{"formula": "N1 Sn1 Y2", "sg": "P63/mmc", "xc": "r²SCAN", "calculated band gap [eV]": 0.00}
{"formula": "Ca2 O8 Sn1 Ti2(100)", "sg": "C2/m", "case": "10.4 Å film", "xc": "r²SCAN", "calculated band gap [eV]": 3.35}
{"formula": "Pd3 Ta1(001)", "sg": "Pmmn", "case": "4.8 Å film", "xc": "HSE", "calculated band gap [eV]": 0.00}
{"formula": "Fr1 Hg1 Li1 Se2(100)", "sg": "I-4m2", "case": "4.4 Å film", "xc": "HSE", "calculated band gap [eV]": 2.52}
{"formula": "InSnBi", "sg": "P3m1", "xc": "DFT-LDA", "calculated band gap [eV]": 0.00}
{"formula": "F2 O6 P2 Te1", "sg": "P-3", "xc": "rev-vdW-DF2", "calculated band gap [eV]": 3.77}
{"formula": "ordered WS1.4Se0.6", "sg": "Cm", "case": "ultrathin sheet, 2 layers", "xc": "r2SCAN+D3(BJ)", "calculated band gap [eV]": 1.46, "measured": "WS1.4Se0.6 (alloy, P63/mmc): optical gap 1.81 eV (1 layer, micro-photoluminescence peak)"}
{"formula": "ordered Ga0.5Al0.5Se0.5S0.5", "sg": "P3m1", "case": "ultrathin sheet, 4 layers", "xc": "N12-SX", "calculated band gap [eV]": 1.15}